Computed values

- ramsdellite TiO2, biaxially strained by -1.2% in the (100) plane: hybrid DFT (HSE06) average volume per atom 11 Å3/atom [experimental value: unstrained TiO2 (Pnma): volume = 11.43 Å³/atom (diffraction)]